Simulation summary

| crystal | symmetry | experimental value | theory | volume [Å^3/atom] |
|---|---|---|---|---|
| permingeatite (Cu₃SbSe₄) | - | volume 22.59 Å³/atom (diffraction) | rVV10 | 23.9 |
| tetragonal SrMg₃SiN₄ | I4₁/a, no. 88 | volume 12.40 Å³/atom (293 K, diffraction) | HSE06+D3 | 12.0 |